| Formula | Space group | System | Method | Remark | Result | experimental value |
|---|---|---|---|---|---|---|
| anti-rutile dititanium nitride | - | NSP calculation | r2SCAN | - | average volume per atom 12 Å³ per atom | Ti2N (P42/mnm): volume = 12.37 Å³/atom (diffraction) |
| LuPtSi2 | Cmcm | - | r2SCAN | - | average volume per atom 17 Å³ per atom | - |
| ordered CuAlTe0.5Se1.5 | #5 | - | r²SCANh, of the electrons alone, at long wavelengths | - | refractive index anisotropy (Δn) 0.009; real part of the refractive index 2.600 | - |
| Sc5GeSe5 | #12 | - | r²SCAN+rVV10 | - | calculated band gap 0.0 eV | - |
| Ag2CdGeS4(120) | #31 | - | r²SCAN+rVV10 | perhaps lowered by a distortion | surface energy σ 0.4 J/m2 | - |
| tetragonal silicon disulfide | - | - | Boltzmann equation in r²SCAN | - | proportion of κL due to wave-like phonon tunnelling at 300 K (Boltzmann equation, r2SCAN) 0.86 %; ratio of maximum to minimum directional lattice thermal conductivity at 300 K from the Boltzmann transport equation with the r2SCAN functional 1.22; lowest principal lattice thermal conductivity at 300 K from the phonon Boltzmann equation with r2SCAN force constants 13.50 W m⁻¹ K⁻¹; average phonon linewidth-to-frequency ratio at 300 K from the Boltzmann transport equation with r2SCAN 0.54 %; mean κ_lat at T = 300 K obtained by solving the phonon Boltzmann equation with r2SCAN force constants 14.51 W m⁻¹ K⁻¹ | - |
| Ca2CdAs2 | #36 | temperature: 300 | HSE06+D3 | - | phonon thermal conductivity along c at 300 K from Boltzmann transport calculations with the HSE06 hybrid functional 1.35 W m⁻¹ K⁻¹ | - |
| Mn3O5(OH) | #62 | (201)-oriented surface | r2SCAN | - | surface energy σ 0.7 J/m2 | - |
| Na2Ba | #191 | - | r2SCAN | - | theoretical density 2.07 g cm⁻³; cohesion energy 1.38 eV per atom | - |
| CaPdIn2 | Cmcm | - | r²SCAN+rVV10 | - | calculated band gap 0.0 eV | - |
| BaSr2Mn2Si4O14 | #5 | - | r2SCAN | the magnetic order is undecided | magnetization M 0.3 μB/atom | - |
| ZnMnIn4S8 | #8 | - | r²SCAN+rVV10 | - | magnetization M 0.0 μB/atom | - |
| NaPdF3 | P-1 | - | Boltzmann equation in r²SCAN | - | proportion of κL due to wave-like phonon tunnelling at 300 K (Boltzmann equation, r2SCAN) 29.02 %; average phonon linewidth-to-frequency ratio at 300 K from the Boltzmann transport equation with r2SCAN 6.33 % | - |
| Pb4Os6O19 | #197 | - | r2SCAN | - | intermediate principal plasma energy normalized to the largest 1; flat-surface solar absorptance 65 %; T_vis (daylight, 10 nm thick film) 54 %; −ε1/ε2 at 633 nm 0.00; spectral reflectance at 633 nm 36 %; variation of reflectance R with polarisation at 633 nm 0 points | - |
| CuGe2As3 | Cc | - | PBEsol | - | elastic shear modulus 37 GPa; Young's modulus (Y) 95 GPa | - |
| Ti3Si | P42/n | - | r2SCAN | - | hyperbolic bandwidth 0.00 eV; chroma in the L*a*b* color space 3; L* 77; a* value -1; color coordinate b* 3.4; lowest plasma energy ħω_p over all polarisations 0.78 eV | - |
| Ba3Pd4As4 | C2/m | - | r2SCAN | - | theoretical density 7.26 g cm⁻³; energy relative to the most stable decomposition products 13 meV atom⁻¹; cohesion energy 4.05 eV per atom; density of states at the Fermi energy 0.48 per eV per atom | - |
| HfFeGe | #189 | - | r2SCAN | - | elastic shear modulus 85 GPa; Young's modulus (Y) 213 GPa | - |
| double perovskite Sr2LuRuO6 | - | - | HSE06, on the structure from r²SCAN, of the electrons alone, at long wavelengths | - | refractive index anisotropy (Δn) 0.014; real part of the refractive index 2.219 | - |
| Ag7Sn | #187 | wavelength: 633, thickness: 10 | PBEsol, from the optical spectrum | - | ħω_p (Drude) 6.14 eV | - |
| tantalum pentoxide (Ta2O5) | #5 | - | r²SCAN with the gap of HSE06, with independent particles | - | largest principal refractive index in the long-wavelength limit 2.41; single-oscillator energy E0 8.2 eV | - |
| β-germanium disulfide | - | - | r²SCAN+rVV10 | - | theoretical density 2.93 g cm⁻³; energy relative to the most stable decomposition products 8 meV atom⁻¹; cohesion energy 3.80 eV per atom | density = 2.935 g/cm³ (α (high-temperature form)); GeS2 (phase not stated): cohesive energy = 3.63 eV per atom (heats of formation) |
| Ti9SnO20 | #12 | - | r2SCAN | - | theoretical density 4.55 g cm⁻³; energy relative to the most stable decomposition products 23 meV atom⁻¹; cohesion energy 6.55 eV per atom | - |
| Co2Al2Si | P-3m1 | - | r2SCAN | - | formation enthalpy -0.5 eV per atom | - |